Calculated properties

Within GFN1-xTB (tight binding), GeSi2N4 in Pm, #6 is found to have a V/N of 12 A^3/atom.

Ga8PAs7 in Cm, #8 was studied in revPBE, where its V/N equals 24 A^3/atom.

Within PBE, Cd5S4Se in Imm2 is found to have a V/N of 27 A^3/atom.

YTaO4 in P21, #4 was studied in PBEsol, where its V/N equals 12 A^3/atom. As measured, YTaO4 (P2/c) has a volume of 12.22 Å³/atom (diffraction).

AuPTeI in Pmc21, #26 was studied in PET-OMat-S (machine-learned potential), where its V/N equals 28 A^3/atom.

Within PBE, chalcopyrite AgAlS2 in I-42d, #122 is found to have a V/N of 22 A^3/atom. In experiments on it, the volume is 20.80 Å³/atom (diffraction).

Within LDA, PdPtSiGe in Pmc21, #26 is found to have a V/N of 15 A^3/atom.

Within r²SCAN+rVV10, Ge4STe3 in Pm, #6 is found to have a V/N of 26 A^3/atom.

Within PBE, Sc2InAl2N5 in C2/m is found to have a V/N of 11 A^3/atom.

RuNiGe2 in P21 was studied in SevenNet-l3i5 (machine-learned potential), where its V/N equals 14 A^3/atom.

Within PET-OMAD-S (machine-learned potential), Zr4C3N in Pm-3m, #221 is found to have a V/N of 12 A^3/atom.

Within LDA, InAl4Sb5 in Cm is found to have a V/N of 29 A^3/atom.